Simulation summary

Na2O (Fm-3m) by PET-OMAD-S (machine-learned potential) => volume 14.2 Å³ per atom [measured: volume 14.25 Å³/atom (diffraction)]
TaSi$_4$C$_3$Ge$_2$ (Cm) by PET-OMAD-S (machine-learned potential) => volume 14.0 Å³ per atom
Ba$_3$V$_2$O$_8$ (R$\bar{3}$m), under biaxial strain of -0.5% in the (0001) plane by TM => volume 15.6 Å³ per atom [measured: unstrained Ba3V2O8 (R-3m): volume 15.88 Å³/atom (diffraction)]
ordered Si$_{0.5}$Ge$_{0.5}$Cl$_2$ (Pmn2$_1$) by r2SCAN+D3(BJ) => volume 28.5 Å³ per atom
CsKTe (F$\bar{4}$3m) by HSE06 => volume 53.6 Å³ per atom
CuAu2Zn3 (P4/mmm) by PBEsol => volume 14.3 Å³ per atom
ordered In$_{0.5}$Ga$_{0.5}$As$_{0.5}$Sb$_{0.5}$ (P$\bar{4}$m2) by HSE06 => volume 28.7 Å³ per atom
SrAgPtSi2 (I-4m2) by r2SCAN+SOC => volume 19.1 Å³ per atom